DFT results

1. Ba₅MoSi₂O₁₂ in No. 5: r²SCAN calculated band-gap energy 2.99 eV
2. La3Mn2NbO9 in P321: r2SCAN+U net magnetization 0.00 μB per atom
3. MgBePH in No. 156: r2SCAN+rVV10 net magnetization 0.00 μB per atom
4. NaGeP in No. 186: r²SCAN volume per atom 21.6 A^3/atom
5. Cs2BaSrI6 in P21/c, gap: HSE06: the Bethe-Salpeter equation (on r2SCAN's bands) Bethe-Salpeter binding energy Eb of the first singlet exciton 0.982 eV, splitting between the lowest singlet and the lowest bright exciton 56 meV, energy spacing from the lowest singlet exciton (S1) to the first nondark one 0.000 meV, total oscillator strength per unit volume of the lowest-energy bright exciton 0.13 per nm³, f_osc (first bright exciton, optimal polarization) 0.4 per nm³, E(S1) − E(T1) 126.6 meV
6. AlThF₇ in No. 4: r²SCAN ΔHf -4.18 eV per atom
7. tetragonal PbVO₃: r2SCAN+rVV10 volume per atom 13.2 A^3/atom [experiment: volume = 13.53 Å³/atom (300 K, diffraction)]
8. nickel orthosilicate (Ni₂SiO₄) in No. 65: r2SCAN+U+rVV10 net magnetization 0.00 μB per atom
9. MnAgZn in No. 62: r²SCAN density 8.10 g/cc, energy relative to competing phases 70 meV atom⁻¹, energy of cohesion 2.53 eV per atom, density of states at the Fermi energy 0.32 per eV per atom
10. Y3Au3Sb4 in I-43d: r²SCAN density 9.19 g/cc, energy relative to competing phases -44 meV atom⁻¹, energy of cohesion 4.21 eV per atom [experiment: density = 9.35 g/cm³ (directly measured density)]
11. NaMnAs in No. 129, transition: Néel: PBE linear response, Monte Carlo Néel temperature from linear-response theory 355 K
12. KNa₂P in No. 225: r²SCAN volume per atom 22.9 A^3/atom
13. LiScTe₂ in No. 164: HSE06 calculated band-gap energy 1.24 eV
14. Cs₃AgPb₄ in No. 59: r²SCAN volume per atom 46.1 A^3/atom
15. UReB₃ in No. 194: r²SCAN (remark: the magnetic order is undecided) maximum local magnetic moment 0.51 μ_B, saturation magnetization 0.00 T, magnitude of the spin polarisation of the Fermi-level density of states 0.0 %, FM stabilisation energy against the most favourable competing order 0.0 meV per magnetic atom
16. Ba₂CdWO₆ in No. 87: HSE06 calculated band-gap energy 4.70 eV
17. TlCdBr₃ in No. 62: r2SCAN+rVV10 net magnetization 0.00 μB per atom
18. Lu₄AgCu₃O₁₂ in No. 6: PET-MAD, quasi-harmonic to first order (on a structure that the potential relaxed and DFT didn't) orientationally averaged coefficient of linear thermal expansion α at 300 K from a machine-learned interatomic potential 8.7 ppm/°C, average coefficient of linear thermal expansion between 300 and 1000 K from a machine-learned interatomic potential 10.0 ppm/°C, thermodynamic Grüneisen parameter at 300 K computed with a machine-learned interatomic potential 1.30
19. Ac₄NiMn₃O₁₂ in No. 148: HSE06 maximum local magnetic moment 3.96 μ_B, saturation magnetization 0.62 T
20. lead fluoroberyllate (PbBeF₄) in No. 11: r2SCAN+rVV10 density 5.79 g/cc, energy relative to competing phases 26 meV atom⁻¹, energy of cohesion 4.83 eV per atom
21. La4AsTe3 in P63/mmc: r²SCAN calculated band-gap energy 0.00 eV
22. TiV₂B₂ in No. 26: r²SCAN shear modulus 188 GPa, Young's modulus 446 GPa
23. cesium bromodiiodide (CsI₂Br) in No. 62: r2SCAN+rVV10 net magnetization 0.00 μB per atom
24. Zr₂S₃ in No. 194: r2SCAN+rVV10 ΔHf -1.76 eV per atom
25. A15 Ti₃Au: r²SCAN density 8.61 g/cc, energy relative to competing phases -112 meV atom⁻¹, energy of cohesion 4.76 eV per atom, density of states at the Fermi energy 0.85 per eV per atom
26. Cr5S3Cl4 in P1: r2SCAN+rVV10 net magnetization 0.00 μB per atom
27. EuRe₂O₈ in No. 164: r2SCAN+rVV10 density 6.19 g/cc, energy relative to competing phases -7 meV atom⁻¹, energy of cohesion 5.90 eV per atom
28. Na₂CdO₂ in No. 60: HSE06 calculated band-gap energy 2.36 eV
29. NaSiB₃ in No. 166: PBE ΔHf -0.10 eV per atom
30. Cs₂PbI₂Cl₂ in No. 139: HSEsol volume per atom 42.7 A^3/atom
31. ordered Cs₀.₅Na₀.₅H in No. 129: HSE06 calculated band-gap energy 3.74 eV
32. LiYb₂In₃ in No. 187: r²SCAN density 7.64 g/cc, energy relative to competing phases 103 meV atom⁻¹, energy of cohesion 2.58 eV per atom, density of states at the Fermi energy 0.89 per eV per atom